Task: estimate the PBE result for Pb2ZnSSe2 (space group Cm, #8).
Answer: ρ_calc 6.460 g/cm^3, average nearest-neighbor distance ⟨dNN⟩ 2.568 Å, a-axis length 17.60 Å, length of lattice vector b 4.219 Å, unit cell dimension c 4.786 Å and β (conventional cell) 104.3 °

In the lab, unstrained MoS2 (2H, P63/mmc) shows a hole mass of 0.8 m_e (in the basal plane, 20 K, ARPES).
Q: What does LDA give for rhombohedral molybdenum disulphide (+2.4% axial strain in the [11-20] direction)?
A: The orientationally averaged effective hole mass (harmonic average) is 0.627 mₑ, the E_strained − E_unstrained is 6.519 meV per atom and the axial stress under uniaxial loading (tensile positive) is 5.042 GPa.

Q: What does LDA give for ordered CuIn0.5Al0.5O2 (space group C2/m, #12)?
A: The minimum distance from O to its nearest neighbors is 1.818 Å and the distance from O to its farthest first-shell neighbor is 2.165 Å.

As measured, MgCr2O4 (I41/amd) has an ordered moment of 1.94 μB (for Cr, neutron diffraction).
Task: estimate the PBEsol result for magnesium chromite (space group I4_1/amd, #141).
Answer: orientationally averaged effective hole mass (harmonic average) 2.155 mₑ and largest local spin magnetic moment μ_spin 2.702 μ_B

Task: estimate the PBEsol result for Ba2ZrTe4 (space group I4/mmm) (-2.4% biaxial strain in the (001) plane).
Answer: strain perpendicular to the (001) plane 1.589 %

Q: What does PBEsol give for HfZr6TiN8 (space group P2/m) (-3% uniaxial strain along [010])?
A: The volume is 11.3 Å3/atom.

Q: What does PBE+D3(BJ) give for AsSbCl3I3 (space group P3, #143)?
A: The lowest zone-center optical phonon frequency (negative if imaginary) is 47.15 cm-1, the mean clamped-ion dielectric constant is 5.371, the n∞ (orientational average) is 2.318 and the optical anisotropy Δn (ne − no) is -0.426.

Task: estimate the PBEsol result for ordered Ga0.25Al0.75As (space group Amm2, #38) (biaxially strained by +1.2% in the (100) plane) (remark: without LO-TO splitting).
Answer: top zone-centre optical mode 370 cm-1

Q: What does r²SCAN give for AuGaSe2 (space group P3m1, #156) (remark: doubtful: it includes the strain energy of another functional's geometry)?
A: The heat of formation is -0.25 eV per atom.

Q: What does MACE-MPA-0 (machine-learned potential) give for Ga4AlBN6 (space group Cm, #8) (remark: without LO-TO splitting)?
A: The top zone-centre optical mode is 861 cm-1.

Q: What does PBEsol give for K2MnCoF6 (space group P4/mmm, #123) (remark: not the ground state)?
A: The net magnetization is 0.77 μB/atom.

Task: estimate the PBE+D3(BJ) result for InVTe4 (space group P2/m, #10) (biaxially strained by +2.25% in the (001) plane).
Answer: net magnetization 0.14 μB/atom

Task: estimate the MACE-MPA-0 (machine-learned potential) result for Pb2BiNbO6 (space group Pmm2) (remark: without LO-TO splitting).
Answer: top zone-centre optical mode 814 cm-1

Task: estimate the LDA result for MnFe2Pd4Ni5 (space group Pmm2, #25) (biaxially strained by +2.4% in the (100) plane).
Answer: average DOS within approximately ±0.4 eV of the Fermi level 0.817 states/eV per atom, spin polarization near EF -41.22 % and largest local spin magnetic moment μ_spin 3.558 μ_B

Experiment gives Ru (P63/mmc) a volume of 13.57 Å³/atom (diffraction).
Task: estimate the LDA result for hcp Ru (space group P63/mmc).
Answer: volume 13.2 Å3/atom

Q: What does PBEsol give for FeTi2S4 (space group C2/m, #12) (biaxially strained by +1% in the (001) plane)?
A: The E_strained − E_unstrained is 2.091 meV per atom and the mean in-plane stress (negative in compression) is 2.505 GPa.